Within DFT (r2SCAN), Pd2Se3SnTe3 in P3m1, no. 156 is found to have a density of 6.984 g cm⁻³, an average distance from each atom to its closest neighbor of 2.688 angstrom, a unit cell dimension a of 3.961 angstrom, a c of 16.65 angstrom and an average distance from the Sn site to its 6 nearest neighbors of 2.844 angstrom.

Ga4Mn8Ta3Ti in Pm-3m, no. 221 was studied in DFT-PBEsol, where its net magnetic moment μ equals 0.55 μ_B/atom.

Within DFT (r2SCAN), F6MgMo in Fm-3m, no. 225 is found to have a net magnetic moment μ of 0.25 μ_B/atom.

Within PBEsol+DMFT, IrLiSnTi in F-43m, no. 216 (using the LiHfIrSn cell parameters) is found to have a largest lasting magnetic moment of any d shell in the paramagnetic regime of 0.000 Bohr magnetons and a largest instantaneous d-electron local moment of 1.609 Bohr magnetons.

tetragonal Bi2O9PbTa2 was studied in DFT-PBEsol, where its extinction coefficient k at 193 nm equals 2.254.

Ag2UO4 in Cmmm was studied in r2SCAN+D4, where its calculated direct gap E_g,dir equals 1.017 eV.

Within PET-OMat-S (machine-learned potential), VPdGa in P63/mmc (remark: not the ground state; without LO-TO splitting) is found to have a highest phonon wavenumber at q = 0 (without LO–TO splitting) of 226 cm^-1.

CdLi2Si in Fm-3m, no. 225 was studied in DFT (r2SCAN), where its elastic modulus C44 equals 52.98 GPa and its polycrystalline Poisson's ratio ν (Hill average) equals 0.327.

Within PBEsol+SOC, Co2Fe2Sn in R-3m, no. 166 is found to have a net magnetic moment μ of 1.57 μ_B/atom.

NaCl-type SbSc was studied in DFT (r2SCAN), where its cell volume per atom equals 25.5 Å³ per atom. As measured, it has a volume of 24.87 Å³/atom (diffraction).

Within hybrid DFT (HSE06), Mo3S2Se2Te2 in Cm, no. 8 (under 3 GPa) (remark: doubtful) is found to have an effective mass of electrons of 0.55 m_0.

Within HSE06+D3, Cl6GaSc in C2, no. 5 is found to have a cell volume per atom of 25.6 Å³ per atom.

Within DFT-PBEsol, F6Li2Sn in P321, no. 150 (+2% equibiaxial strain in (10-10), other strain components zero) is found to have a calculated direct gap E_g,dir of 5.382 eV.

Within B1WC, Cs2I6LiY in Fm-3m, no. 225 (uniaxial [110] strain of -1%) is found to have a cell volume per atom of 40.8 Å³ per atom.

MgS7SeZn7 in P3m1, no. 156 was studied in hybrid DFT (HSE06), where its lowest photon energy hν with α ≥ 10 μm⁻¹ equals 4.506 eV, its reflectance (589 nm) equals 16.23 %, its refractive index n (λ = 589 nm) equals 2.350, its extinction coefficient k at 589 nm equals 0.000, its refractive index n (λ = 193 nm) equals 3.162 and its extinction coefficient k at 193 nm equals 1.074.

A sheet of S4SeTeZr3 was studied in DFT (LDA), where its IP equals 5.86 eV.

NbSiC2 in R3m was studied in hybrid DFT (HSE06), where its DOS near E_F (about ±0.2 eV) equals 0.337 states/eV per atom and its Fermi velocity averaged over the Fermi surface equals 4.230 10⁵ m/s.

Within LDA+U, CoF6Ga in R-3, no. 148 (uniaxial [0001] strain of +1.5%) is found to have a net magnetic moment μ of 0.50 μ_B/atom.

Mg3S4Zn in P-43m, no. 215 was studied in DFT (LDA), where its calculated bandgap equals 2.70 eV.

Zn3Se2S in Pm was studied in DD-r2SCANH, where its calculated bandgap equals 2.99 eV.

Within DFT (r2SCAN), CaMn2P2 in P-3m1, no. 164 is found to have a net magnetic moment μ of 1.19 μ_B/atom.

O2PdRb2 in Immm, no. 71 was studied in MACE-MPA-0 (machine-learned potential), where its cell volume per atom equals 19.1 Å³ per atom.

Within DFT-PBEsol, Mg2Pb2Zn3S7 in Cm is found to have an effective mass of electrons of 0.78 m_0.

FeNi4Pd4 in I4/mmm, no. 139 (-3% (110) biaxial strain) was studied in PET-OMat-S (machine-learned potential), where its strain energy per atom equals 16.01 meV/atom and its average in-plane normal stress (+ tensile, − compressive) equals -6.872 GPa.

Within DFT (r2SCAN), AsCs4I in P4/mmm, no. 123 (P2/m atomic arrangement with 67% mixed pairs) is found to have an energy relative to the R-3m ordering of -14.52 meV/atom.

Within MACE-MPA-0+D3(BJ) (machine-learned potential), Al4Ga3InP8 in R3m, no. 160 is found to have a lowest Γ-point phonon frequency excluding acoustic modes (imaginary reported as negative) of 36.34 cm^-1.

Within r2SCAN-L, Rh2CoAl4 in P4/mmm is found to have a formation energy from the elements of -0.76 eV per atom.

GaNi2PtSc4 in R-3m, no. 166 was studied in TM, where its calculated bandgap equals 0.00 eV.

Within r2SCAN+rVV10, Al2CdCo4Mn in Pmmm, no. 47 (using the MnCo4Al2In cell parameters) is found to have a net magnetic moment μ of 0.83 μ_B/atom.

BaMo2O11Se2 in Cmc2_1, no. 36 (+0.75% (010) biaxial strain) was studied in DFT-PBEsol, where its strain energy per atom equals 0.437 meV/atom and its average in-plane normal stress (+ tensile, − compressive) equals 0.766 GPa.

Within MACE-MPA-0 (machine-learned potential), ZrMoSnSe6 in P3m1 (remark: doubtful: it includes the strain energy of another functional's geometry) is found to have a formation energy from the elements of -0.62 eV per atom.

Within hybrid DFT (HSE06), SrCuF4 in I41/a is found to have a largest local spin magnetic moment μ_spin of 0.823 Bohr magnetons.